Computed values

According to LDA, monoclinic Li<sub>2</sub>ZrO<sub>3</sub> has a ΔE<sub>f</sub> of -3.04 eV/atom. Measurements on it find a formation enthalpy of -1762.3 kJ/mol (298 K).
At the r2SCANh level, C15 ZrCo<sub>2</sub> shows a ΔE<sub>f</sub> of -0.14 eV/atom. In experiments on it, the formation enthalpy is -107 kJ/mol (298 K, direct synthesis calorimetry).